Calculated properties

HISS predicts that NbAg2 in Immm has a lowest q = 0 optical phonon frequency ν_opt (minus sign if imaginary) of 84.82 cm⁻¹. WC gives S in Pm-3m (remark: doubtful) a ⟨v_F⟩ of 15.25 10⁵ m/s. PBEsol gives Ba2ZnBi2 in Ibam (+2.4% uniaxial strain along [010]) (remark: doubtful: the gap is so narrow that the bands may be crossed or inverted) a calculated smallest valence-to-conduction band gap at the same k-point of 0.304 eV. PBEsol predicts that Li2CaMgI6 (lithium calcium magnesium iodide) in R3 has an E_form of -1.45 eV/atom. GAM predicts that Co3CuNi4 intermetallic in P2/m has a magnetization M of 1.00 μB per atom. vdW-DF-C09 predicts that brannerite-type ZnV2O6 in C2/m ((010) in-plane biaxial strain of +1.5%) has a calculated energy band gap of 2.32 eV. In the lab, unstrained ZnV2O6 (C2/m) shows a band gap of 2.09 eV (powder, diffuse reflectance). HSE06 predicts that SrMnSeO6 in P312 (on the lattice of SrMnSO6) has a magnetization M of 0.33 μB per atom. MACE-MPA-0+D3(BJ) (machine-learned potential) gives InGa3Tl4Se8 (indium gallium thallium selenide) in P3m1 (remark: without LO-TO splitting) a top zone-centre optical mode of 250 cm⁻¹. MACE-MPA-0 (machine-learned potential) gives Ir6NiRu in Cmmm a VRH shear modulus G of 203.0 GPa, an E_Hill of 517.6 GPa, a Poisson's ratio (Voigt–Reuss–Hill average) of 0.275, a v_L (polycrystal) of 5.802 km/s, a polycrystalline transverse sound velocity of 3.233 km/s and a θ_D^el of 444.4 K. PBEsol0 predicts that Ga3Al3Sb2PAs3 in Cm (-3% [100] uniaxial strain) has a calculated energy band gap of 1.81 eV. LDA gives TiRh intermetallic in P4/mmm (+1.5% [001] uniaxial strain) (remark: doubtful: the average over energy may be far from the value at the Fermi level itself, and can even change the other way) an electronic density of states near the Fermi level (within about 0.2 eV) of 1.210 states/eV per atom. PBEsol gives Ti2Ag in I4/mmm (-2.25% uniaxial strain along [001]) a V/N of 16.6 Å³ per atom. r2SCAN gives CuGa2SbSe2 in I-4m2 a V/N of 24.2 Å³ per atom. r2SCAN gives AgF2H in R-3m an elastic tensor component C11 of 44.08 GPa, an elastic tensor component C12 of 43.32 GPa, an elastic tensor component C13 of 53.58 GPa, an elastic tensor component C33 of 77.89 GPa and an elastic tensor component C44 of 1.95 GPa. rev-vdW-DF2 predicts that Cu2BiSbS2Cl4 in Amm2 has a median of the energy distribution of optical transitions of 3.884 eV. HSE06 gives PdCo3SiGe3 in Cm an E_form of -0.07 eV/atom. MS1 predicts that RePt3 intermetallic in P6_3/mmc has an E_form of 0.01 eV/atom. PET-OMat-S (machine-learned potential) gives PbZn4S4Te in Imm2 an E_form of -0.61 eV/atom. SevenNet-0 (machine-learned potential) predicts that pyrite-type PbO2 in Pa-3 (+3% uniaxial deformation along [111], cell otherwise fixed) has an elastic strain energy of 6.749 meV per atom and an applied uniaxial stress (σ > 0 for tension) of 5.139 GPa. PET-MAD-S 1.6 (machine-learned potential) predicts that Nb4AlC2 in R-3m has a lowest q = 0 optical phonon frequency ν_opt (minus sign if imaginary) of 61.34 cm⁻¹. PBEsol predicts that Na2CdZnF6 in Fm-3m (remark: without LO-TO splitting) has a top zone-centre optical mode of 550 cm⁻¹. LDA predicts that Ni4SiGe3 in Pm ((010) biaxial strain, ε_∥ = +3%, ε_⊥ = 0) has an electronic density of states near the Fermi level (within about 0.2 eV) of 0.295 states/eV per atom and a mean biaxial stress (tension positive) of 9.835 GPa. r2SCAN predicts that SrNiPdSi in P63mc has a ρ of 5.884 g/cm3, a mean nearest-neighbour distance of 2.593 Å, a lattice constant a of 4.142 Å, a unit cell dimension c of 10.67 Å and a closest interatomic contact involving palladium of 2.456 Å. vdW-DF gives Pd2AuTe6 (palladium gold telluride) in P-31m an electronic density of states near the Fermi level (within about 0.2 eV) of 0.528 states/eV per atom. PET-OMat-S (machine-learned potential) predicts that MgScZn intermetallic in P4/nmm has a lowest q = 0 optical phonon frequency ν_opt (minus sign if imaginary) of 85.12 cm⁻¹. r2SCAN predicts that WCoCu in I4mm (on the lattice of WRuCu) has a mean nearest-neighbour distance of 2.576 Å and a Co-site bond length averaged over the 14 nearest neighbours of 2.784 Å. r2SCAN gives Zr2Co2Cu intermetallic in C2/c an E_form of -0.15 eV/atom. r2SCAN gives V2PtNi3 intermetallic in P4/mmm an E_form of -0.14 eV/atom. r2SCAN predicts that α-CsPbBr3 (+0.5% [110] uniaxial strain) has an orientationally averaged effective hole mass (harmonic average) of 0.178 m_e, an elastic strain energy of 0.042 meV per atom and an applied uniaxial stress (σ > 0 for tension) of 0.081 GPa. In the lab, unstrained CsPbBr3 (Pnma) shows a hole mass of 0.26 m_e (angle-resolved photoelectron spectroscopy). HSE06 gives Ca3LaRh4Sn8 intermetallic in Cm an electronic density of states near the Fermi level (within about 0.4 eV) of 0.307 states/eV per atom. HSE03 gives Ti2Sn intermetallic in P6_3/mmc a V/N of 18.0 Å³ per atom. Measurements on Ti2Sn (P63/mmc) find a volume of 17.81 Å³/atom (diffraction). vdW-DF3-opt1 predicts that WPd7 intermetallic in I4/mmm has a V/N of 14.8 Å³ per atom.